Ba1 Cu2 Na1 Sb2 (#164) | r2SCAN meta-GGA | mean atomic volume: 26 Å^3/atom
Au2 Si2 Y1 (#139), element: Au | PBEsol, harmonic | PBEsol frequency of the lowest zone-center optical mode (imaginary given as negative): 55 cm-1 | highest zone-centre vibrational frequency in PBEsol neglecting LO–TO splitting: 487 cm-1 | lowest phonon frequency at cell-doubling q-points (PBEsol, negative if imaginary): 46 cm-1 | most negative phonon frequency (PBEsol, 0 if no imaginary modes): 0 cm-1 | PBEsol highest phonon frequency ω_max: 487 cm-1 | average phonon frequency (PBEsol): 172 cm-1
La2GeI2 (P-3m1) | HSE06+D3 | calculated bandgap energy: 0.5 eV
P1 Te2 Zr2 (#164) | optB86b-vdW | net magnetization: 0.0 μB/atom
TaO(PO4) (Ama2) | r²SCAN, for one domain at 0 K | magnitude of the longitudinal piezoelectric coefficient d33 along c: 26.5 pC/N
2H-NbSe2 (P63/mmc) | r2SCAN meta-GGA | ρ: 5.91 g cm⁻³ | energy relative to competing phases: -57 meV per atom | cohesive energy: 4.84 eV/atom | total DOS at the Fermi energy: 0.29 per eV per atom; vs measured: density 6.3 g/cm³ (hexagonal, 298 K)
Ba2 H3 I1 (#164) | r²SCAN+rVV10 | ρ: 4.82 g cm⁻³ | energy relative to competing phases: -12 meV per atom | cohesive energy: 3.23 eV/atom
Ge4 O9 Tl2 (#176) | r2SCAN meta-GGA | ρ: 6.64 g cm⁻³ | energy relative to competing phases: 18 meV per atom | cohesive energy: 4.63 eV/atom
Hf3 Sc2 Si3 (#193) | r2SCAN meta-GGA | ρ: 7.98 g cm⁻³ | energy relative to competing phases: 35 meV per atom | cohesive energy: 5.93 eV/atom | total DOS at the Fermi energy: 0.38 per eV per atom
Mn1 Na1 P1 (#129) | r²SCAN, averaged at 300 K | average hole effective mass: 0.82 mₑ
PbI4 (R-3m) | HSE06 hybrid DFT | calculated bandgap energy: 1.6 eV
C2 N4 Th1 (#140) | r²SCAN+rVV10 | net magnetization: 0.0 μB/atom
Cl4 Cs2 Se1 Zr1 (#123) | HSE06 hybrid DFT | calculated Eg^dir: 2.97 eV
As1 Cl2 P1 Si2 (#6) | HSE06 hybrid DFT | calculated Eg^dir: 2.86 eV
PbGe2S3 (P21/c) | DD-RSH-CAM with spin-orbit coupling | calculated difference between the lowest direct and fundamental band gaps (E_dir − Eg) in DD-RSH-CAM: 0.21 eV
Ba2BiNbO6 (R-3) | HSE06 hybrid DFT | calculated Eg^dir: 3.14 eV | calculated band gap with SOC: 2.72 eV; vs measured: Ba2BiNbO6 (double perovskite, R-3): smallest direct gap 3.24 eV (film, UV-vis transmission and reflection), band gap 2.8 eV (film, 300 K, UV-vis-NIR absorption)